Formula; Space group; Case; Method; Calculated energy gap [eV]; experiment
Hg₂AgI₅; P1; -; HSE06; 2.5; -
monoclinic lanthanum orthoniobate; -; ε_biax = +2.4% in the (001) plane; r2SCAN+SOC; 4.7; unstrained LaNbO4 (monoclinic fergusonite, C2/c): band gap 4.35 eV (powder, UV-vis diffuse reflectance)